First-principles data

Q: What does PBEsol give for Ba2FN (R-3m, No. 166)?
A: The theoretical direct band gap is 0.891 eV.

Q: What does r2SCAN0 give for antiperovskite Ca3OSn (Pm-3m, No. 221) (-4.5% uniaxial strain along [111], other dimensions held)?
A: The theoretical direct band gap is 1.146 eV, the E_strained − E_unstrained is 22.93 meV per atom and the uniaxial tensile stress (negative in compression) is -7.281 GPa.

Q: What does HSE06 give for AgClSSr (P4/nmm, No. 129) (+1.2% uniaxial strain along [001])?
A: The theoretical direct band gap is 2.136 eV.

Task: estimate the SCAN result for I3InNa2 (Immm, No. 71).
Answer: theoretical direct band gap 2.676 eV

Q: What does DD-r2SCANH give for LaLuO8V2 (I-4m2, No. 119) (-0.5% biaxial strain in the (001) plane)?
A: The theoretical direct band gap is 5.536 eV.

Q: What does r²SCAN give for N4Si2SrZn (I-4, No. 82)?
A: The theoretical direct band gap is 2.458 eV.

Task: estimate the revPBE0 result for ordered Mg0.5Cd0.5S0.5Te0.5 (Pmm2, No. 25) (-3% biaxial strain in the (001) plane).
Answer: theoretical direct band gap 2.583 eV

Task: estimate the AM05 result for In2ZrF6 (C2/m) (-1% uniaxial strain along [100]).
Answer: theoretical direct band gap 3.217 eV

Q: What does r2SCANh give for Au2InAlS2Se2 (C2) (-2% biaxial strain in the (010) plane)?
A: The theoretical direct band gap is 2.854 eV.

Task: estimate the HSE06 result for AlCoMnTa (F-43m, No. 216) (at 1.5 GPa).
Answer: theoretical direct band gap 1.559 eV

Task: estimate the HSE06 result for Ca2I2Te (R-3m, No. 166) (on the lattice of Sr2TeI2).
Answer: theoretical direct band gap 4.101 eV

Q: What does evGW@r2SCAN give for Rb4HCl2Br (P2/m) (+1% uniaxial strain along [100])?
A: The theoretical direct band gap is 7.164 eV.

Q: What does TASK give for CuS2Sc (I-42d, No. 122)?
A: The theoretical direct band gap is 1.829 eV.
In the lab, CuS2Sc (P3m1) shows a smallest direct gap of 2.3 eV (optical absorption).

Q: What does r²SCAN give for Br4In2Se (I4/mmm, No. 139)?
A: The theoretical direct band gap is 1.526 eV.

Task: estimate the PBEsol result for O4SeSr (I4_1/a, No. 88) (-0.75% biaxial strain in the (001) plane).
Answer: theoretical direct band gap 3.770 eV

Q: What does HSE06 give for Cu2HgSe4Si (I-42m, No. 121)?
A: The theoretical direct band gap is 1.002 eV.